Calculated properties

HSE06@PBE predicts that GeSi<sub>5</sub>C<sub>6</sub> (space group P3m1) has a computed E<sub>g</sub>^dir of 4.131 eV.

GGA-PBEsol predicts that BaTiS<sub>3</sub> (space group P6<sub>3</sub>/mmc) has an E<sub>form</sub> of -1.74 eV/atom.

r²SCAN predicts that HgPtBi (space group P4/nmm) (P = 1.5 GPa) (remark: doubtful) has a N(E) within ~0.2 eV of E<sub>F</sub> of 0.455 states/eV per atom.

MACE-MPA-0 (machine-learned potential) gives CdPb2Se2Te (space group Imm2) a volume of 29.8 Å³ per atom.

PW91 gives GaB<sub>2</sub>N<sub>2</sub>P (space group P3m1) (P = 10 GPa) an effective mass of electrons of 0.40 m0.

GGA-PBEsol gives MgCdZn<sub>4</sub>O<sub>6</sub> (space group Cm) (strained +3.6% in shear between [001] and [010]) a computed electronic band gap of 0.71 eV.

GGA-PBE gives ordered MgSn<sub>0.5</sub>Ge<sub>0.5</sub>O<sub>3</sub> (space group R3) ([11-20] axis strained uniaxially by +1%) a strain averaged over the two transverse directions of -0.277 %.

r²SCAN gives TaNb4CN4 (space group P-6m2) a N(E) within ~0.2 eV of E<sub>F</sub> of 0.282 states/eV per atom.

GGA-PBE gives ordered Mg<sub>0.5</sub>Cd<sub>0.25</sub>Zn<sub>0.25</sub>O (space group P4/mmm) ([110] axis strained uniaxially by -1%) a unit cell dimension a of 4.436 Å, a c of 4.473 Å, a mass density of 5.478 g cm⁻³, a nearest-neighbor distance averaged over all atoms of 2.218 Å, a minimum first-shell coordination distance d<sub>min</sub> of Zn of 2.218 Å and a maximum first-shell Zn–neighbour separation r<sub>max</sub> of 2.237 Å.

Experimentally, CO2 (Pa-3) has a volume of 14.82 Å³/atom (150 K, diffraction). GGA-PBE gives CO<sub>2</sub> (space group P6<sub>4</sub>22) a volume of 8.3 Å³ per atom.

MACE-MPA-0 (machine-learned potential) gives ordered PbZr<sub>0.5</sub>Hf<sub>0.5</sub>O<sub>3</sub> (space group P4/mmm) a volume of 14.6 Å³ per atom.

GGA-PBEsol predicts that LaNbO3 (space group Pm-3m) has a Voigt-Reuss-Hill Poisson ratio ν<sub>VRH</sub> of 0.404.

MS2 gives MoWTe4 (space group P-6m2) (remark: doubtful: it includes the strain energy of another functional's geometry) an E<sub>form</sub> of -0.19 eV/atom.

DFT-LDA gives AuInTe<sub>2</sub> (space group P-6m2) (P = 2 GPa) a unit cell dimension a of 4.577 Å, a c of 20.46 Å, a mass density of 7.609 g cm⁻³ and a nearest-neighbor distance averaged over all atoms of 2.728 Å.

GLLB-SC predicts that ordered MoSSe<sub>0.5</sub>Te<sub>0.5</sub> (space group P3m1) (ε<sub>biax</sub> = -1.5% in the (0001) plane) has a computed electronic band gap of 0.81 eV.

GGA-PBE gives Li<sub>3</sub>V<sub>3</sub>S<sub>5</sub>Se (space group Cm) a computed electronic band gap of 0.00 eV.